First-principles data

PBEsol gives rhombohedral Al2 Li3 (R-3m) a unit-cell edge length a of 4.430 angstrom and a c of 14.011 angstrom. Experimentally, it has a = 4.508, c = 14.259 Å. r2SCAN gives B20 CoSi (P213) a unit-cell edge length a of 4.383 angstrom. Experiment gives CoSi (P213) a = 4.438 Å (cubic chiral CoSi (B20)). HSEsol predicts that monoclinic Cu1 P2 (P2₁/c) has a unit-cell edge length a of 5.750 angstrom, a cell length b of 4.764 angstrom, a c of 7.462 angstrom and a β angle of 112.61 degrees. In the lab, Cu1 P2 (P21/c) shows a = 5.8, b = 4.806, c = 7.526 Å (X-ray diffraction, on the paper's own axes). HSE06 gives orthorhombic Cu3 Sb1 Se3 (Pnma) a unit-cell edge length a of 8.051 angstrom, a cell length b of 10.638 angstrom and a c of 6.937 angstrom. In the lab, Cu3 Sb1 Se3 (Pnma) shows a = 7.981, b = 10.604, c = 6.834 Å (powder, X-ray diffraction, on the paper's own axes). MS2 gives Tl2O (R-3m) a unit-cell edge length a of 3.504 angstrom and a c of 37.853 angstrom. When Tl2O (R-3m) is measured, a = 3.516, c = 37.84 Å (anti-CdI2 polytype, rhombohedral). vdW-DF3-opt2 predicts that CsCl-type HoRh has a unit-cell edge length a of 3.374 angstrom. In experiments on HoRh (Pm-3m), a = 3.377 Å (CsCl type, 298 K). rVV10 predicts that spinel HgCr₂Se₄ has a unit-cell edge length a of 10.961 angstrom. In experiments on it, a = 10.743 Å (spinel). PBE0 predicts that CuB2O4 (I-42d) has a unit-cell edge length a of 11.477 angstrom and a c of 5.626 angstrom. In the lab, it shows a = 11.528, c = 5.607 Å (tetragonal). HSE06+D3 predicts that MgS (F-43m) has a unit-cell edge length a of 5.593 angstrom. In experiments on it, a = 5.62 Å (zincblende). r2SCAN predicts that alpha-TiPd has a unit-cell edge length a of 4.503 angstrom and a c of 4.862 angstrom. In experiments on it, a = 4.56 Å (powder, X-ray diffraction, on the paper's own axes). LAK gives PrNi (Cmcm) a unit-cell edge length a of 3.942 angstrom, a cell length b of 11.059 angstrom and a c of 4.359 angstrom. When PrNi (Cmcm) is measured, a = 3.831, b = 10.543, c = 4.369 Å (diffraction, on the paper's own axes). PBE predicts that Ga4SnS7 (Pc) has a unit-cell edge length a of 7.385 angstrom, a cell length b of 6.507 angstrom and a β angle of 106.06 degrees. When it is measured, a = 7.269, b = 6.361, c = 12.408 Å (293 K, X-ray diffraction, on the paper's own axes). LAK gives berthierite (FeSb₂S₄) a unit-cell edge length a of 12.059 angstrom, a cell length b of 3.775 angstrom and a c of 15.014 angstrom. Measurements on it find a = 11.401, b = 3.758, c = 14.148 Å (diffraction, on the paper's own axes). r2SCANh gives orthorhombic Cd1 Eu1 Ge1 S4 (Ama2) a unit-cell edge length a of 10.298 angstrom, a cell length b of 10.212 angstrom and a c of 6.461 angstrom. LDA gives chalcopyrite AgFeSe₂ a unit-cell edge length a of 5.671 angstrom and a c of 10.696 angstrom. r2SCAN predicts that orthorhombic Ge3 Ni1 Y1 (Cmmm) has a unit-cell edge length a of 4.073 angstrom, a cell length b of 21.480 angstrom and a c of 4.082 angstrom. Experimentally, Ge3 Ni1 Y1 (Cmmm) has a = 4.054, b = 21.52, c = 4.062 Å (orthorhombic SmNiGe3-type, 300 K, Cmmm setting, powder x-ray diffraction with Si reference, on the paper's own axes). r2SCAN0 gives B2 RuGa a unit-cell edge length a of 2.976 angstrom. As measured, it has a = 3.01 Å (CsCl type). optB88-vdW gives beta-GeS2 (P21/c) a unit-cell edge length a of 6.778 angstrom, a cell length b of 16.283 angstrom, a c of 11.332 angstrom and a β angle of 90.98 degrees. When it is measured, a = 6.695, b = 16.037, c = 11.423 Å (monoclinic layered, single crystal, 300 K, single-crystal X-ray diffraction, on the paper's own axes). r2SCAN+rVV10 gives tetragonal Au1 La1 Sb2 (P4/nmm) a unit-cell edge length a of 4.436 angstrom and a c of 10.594 angstrom. Experiment gives it a = 4.434, c = 10.472 Å (tetragonal ZrCuSi2 type, powder XRD). r2SCAN+rVV10 gives P-phase NaNbO₃ a unit-cell edge length a of 5.480 angstrom, a cell length b of 5.555 angstrom and a c of 15.412 angstrom. In experiments on NaNbO3 (Pbcm), a = 3.915 Å (perovskite, on the paper's own axes). revPBE+D3 gives orthorhombic CaSnO₃ a unit-cell edge length a of 5.716 angstrom, a cell length b of 7.934 angstrom and a c of 5.535 angstrom. Measurements on CaSnO3 (Pnma) find a = 3.93 Å (E2_1 (perovskite type), on the paper's own axes). r2SCAN+rVV10 gives rock-salt HfC (Fm-3m) a unit-cell edge length a of 4.631 angstrom. Experiment gives it a = 4.64 Å (powder, X-ray diffraction). r2SCAN gives IrAs3 (Im-3) a unit-cell edge length a of 8.516 angstrom. When it is measured, a = 8.467 Å. r2SCAN0 predicts that hexagonal Au1 Eu1 Sb1 (P6₃/mmc) has a unit-cell edge length a of 4.686 angstrom and a c of 8.632 angstrom. Experiment gives it a = 4.671 Å (X-ray diffraction).